First-principles data

Within PET-OMat-S (machine-learned potential), Zr3MoRu2Si3 (Amm2, no. 38) is found to have a V/N of 16 Å³ per atom.
Within MACE-MPA-0 (machine-learned potential), 3R-LaCuO2 is found to have a V/N of 18 Å³ per atom. In the lab, LaCuO2 (R-3m) shows a volume of 18.10 Å³/atom (diffraction).
Within DFT-r2SCAN, Pd2CoCuO4 (P2/m, no. 10) is found to have a V/N of 11 Å³ per atom.
Within DFT-HSE06, In2Al3As5 (Cm, no. 8) is found to have a V/N of 25 Å³ per atom.
Ta3NbCo2Si4 (C2, no. 5) was studied in DFT-r2SCAN, where its V/N equals 14 Å³ per atom.
Sn2BO3Br (P321, no. 150) was studied in LAK, where its V/N equals 20 Å³ per atom.
Within DFT-r2SCAN, HfTiPd4Al2 (P-6m2, no. 187) is found to have a V/N of 16 Å³ per atom.
TaWMo (I4mm, no. 107) was studied in EAM (force field), where its V/N equals 16 Å³ per atom.